Calculated properties

| formula | symmetry | functional | result | measured |
|---|---|---|---|---|
| TlPbMn<sub>2</sub>Cl<sub>8</sub> (thallium lead manganese chloride) | P-3, trigonal | r2SCAN+U+rVV10 shifted to the HSE06 gap | refractive index n (λ → ∞) 2.63; optical permittivity ε<sub>opt</sub> 6.91; index of refraction at 589 nm 1.69; birefringence in the long-wavelength limit 0.492; birefringence value (Δn) at λ = 589 nm 0.246; energy at which direct absorption first reaches 1 per micrometre 0.72 eV | - |
| C<sub>14</sub>H<sub>8</sub>Mn<sub>2</sub>N<sub>2</sub>O<sub>10</sub> | P2<sub>1</sub>/c, monoclinic | r2SCAN+rVV10 shifted to the HSE06 gap | refractive index n (λ → ∞) 1.77; optical permittivity ε<sub>opt</sub> 3.13; index of refraction at 589 nm 1.82; birefringence in the long-wavelength limit 0.260; birefringence value (Δn) at λ = 589 nm 0.295; energy at which direct absorption first reaches 1 per micrometre 2.71 eV | - |
| TlV<sub>2</sub>(P<sub>2</sub>O<sub>7</sub>)<sub>2</sub> | P-1, triclinic | r2SCAN+U shifted to the HSE06 gap | refractive index n (λ → ∞) 1.91; optical permittivity ε<sub>opt</sub> 3.64; index of refraction at 589 nm 1.66; birefringence in the long-wavelength limit 0.077; birefringence value (Δn) at λ = 589 nm 0.282; energy at which direct absorption first reaches 1 per micrometre 1.75 eV | - |
| Sr<sub>3</sub>V<sub>5</sub>O<sub>12</sub> (strontium vanadium oxide) | I4<sub>1</sub>/acd, tetragonal | r2SCAN+U shifted to the HSE06 gap | refractive index n (λ → ∞) 2.37; optical permittivity ε<sub>opt</sub> 5.61; index of refraction at 589 nm 3.89; energy at which direct absorption first reaches 1 per micrometre 2.05 eV; calculated optical absorption onset relative to E<sub>g</sub> 0.01 eV; energy at which direct absorption first reaches 10 per micrometre 2.10 eV | - |
| rhombohedral BiI3 | R-3 | r2SCAN+rVV10 shifted to the HSE06 gap | refractive index n (λ → ∞) 2.63; optical permittivity ε<sub>opt</sub> 6.90; index of refraction at 589 nm 2.94; birefringence in the long-wavelength limit 0.045; birefringence value (Δn) at λ = 589 nm 0.087; Abbe number V<sub>d</sub> 6.1 | refractive index 3.13 (single crystal, at 1000 nm), electronic permittivity 7.1 (in the basal plane), size of the birefringence 0.22 (single crystal, at 1200 nm, 295 K, uniaxial negative) |
| RbLiNp<sub>2</sub>Se<sub>4</sub> (rubidium lithium neptunium selenide) | Cmcm, orthorhombic | r2SCAN+rVV10 shifted to the HSE06 gap | refractive index n (λ → ∞) 2.83; optical permittivity ε<sub>opt</sub> 8.02; index of refraction at 589 nm 2.51; birefringence in the long-wavelength limit 1.134; birefringence value (Δn) at λ = 589 nm 0.388; energy at which direct absorption first reaches 1 per micrometre 1.03 eV | - |
| β-NaLiSO<sub>4</sub> | P31c, trigonal | r2SCAN shifted to the HSE06 gap | refractive index n (λ → ∞) 1.53; optical permittivity ε<sub>opt</sub> 2.33; index of refraction at 589 nm 1.54; birefringence in the long-wavelength limit 0.004; birefringence value (Δn) at λ = 589 nm 0.004; Abbe number V<sub>d</sub> 87 | refractive index 1.495 (powder, at 589 nm, along c, grain immersion in white light) |
| Ba3Al2P4 | C2/c | r2SCAN+rVV10 shifted to the HSE06 gap | refractive index n (λ → ∞) 2.80; optical permittivity ε<sub>opt</sub> 7.86; index of refraction at 589 nm 3.37; birefringence in the long-wavelength limit 0.091; birefringence value (Δn) at λ = 589 nm 0.254; energy at which direct absorption first reaches 1 per micrometre 2.10 eV | - |
| CsEuI3 | P4/mbm | r2SCAN+rVV10 shifted to the HSE06 gap | refractive index n (λ → ∞) 1.78; optical permittivity ε<sub>opt</sub> 3.17; index of refraction at 589 nm 1.82; birefringence in the long-wavelength limit 0.001; birefringence value (Δn) at λ = 589 nm 0.001; Abbe number V<sub>d</sub> 25 | - |
| In4GaBr5 | I4/m | r2SCAN+rVV10 shifted to the HSE06 gap | refractive index n (λ → ∞) 2.48; optical permittivity ε<sub>opt</sub> 6.14; index of refraction at 589 nm 2.84; birefringence in the long-wavelength limit 0.003; birefringence value (Δn) at λ = 589 nm 0.004; energy at which direct absorption first reaches 1 per micrometre 1.89 eV | - |
| Ba<sub>3</sub>TiSn<sub>2</sub>O<sub>9</sub> (barium titanium tin oxide) | P-3m1, trigonal | r2SCAN shifted to the HSE06 gap | refractive index n (λ → ∞) 2.07; optical permittivity ε<sub>opt</sub> 4.30; index of refraction at 589 nm 2.13; birefringence in the long-wavelength limit 0.003; birefringence value (Δn) at λ = 589 nm 0.004; Abbe number V<sub>d</sub> 29 | - |
| AcIClF | R3m, rhombohedral | r2SCAN+rVV10 shifted to the HSE06 gap | refractive index n (λ → ∞) 1.90; optical permittivity ε<sub>opt</sub> 3.62; index of refraction at 589 nm 1.94; birefringence in the long-wavelength limit 0.015; birefringence value (Δn) at λ = 589 nm 0.017; Abbe number V<sub>d</sub> 31 | - |
| Na<sub>2</sub>BaPuBr<sub>8</sub> (sodium barium plutonium bromide) | P2/m, monoclinic | r2SCAN+rVV10 shifted to the HSE06 gap | refractive index n (λ → ∞) 1.88; optical permittivity ε<sub>opt</sub> 3.52; index of refraction at 589 nm 1.98; birefringence in the long-wavelength limit 0.049; birefringence value (Δn) at λ = 589 nm 0.168; energy at which direct absorption first reaches 1 per micrometre 1.37 eV | - |
| RbLuZnSe<sub>3</sub> (rubidium lutetium zinc selenide) | Cmcm, orthorhombic | r2SCAN+rVV10 shifted to the HSE06 gap | refractive index n (λ → ∞) 2.31; optical permittivity ε<sub>opt</sub> 5.33; index of refraction at 589 nm 2.43; birefringence in the long-wavelength limit 0.124; birefringence value (Δn) at λ = 589 nm 0.153; Abbe number V<sub>d</sub> 14 | - |
| PaRhSbH | P3m1 | r2SCAN shifted to the HSE06 gap | refractive index n (λ → ∞) 5.37; optical permittivity ε<sub>opt</sub> 28.8; index of refraction at 589 nm 4.32; birefringence in the long-wavelength limit 0.421; birefringence value (Δn) at λ = 589 nm 1.071; energy at which direct absorption first reaches 1 per micrometre 0.82 eV | - |
| PbCuScSe<sub>3</sub> (lead copper scandium selenide) | Cmcm, orthorhombic | r2SCAN shifted to the HSE06 gap + spin-orbit coupling | refractive index n (λ → ∞) 3.37; optical permittivity ε<sub>opt</sub> 11.3; index of refraction at 589 nm 4.53; birefringence in the long-wavelength limit 0.123; birefringence value (Δn) at λ = 589 nm 0.171; energy at which direct absorption first reaches 1 per micrometre 1.84 eV | - |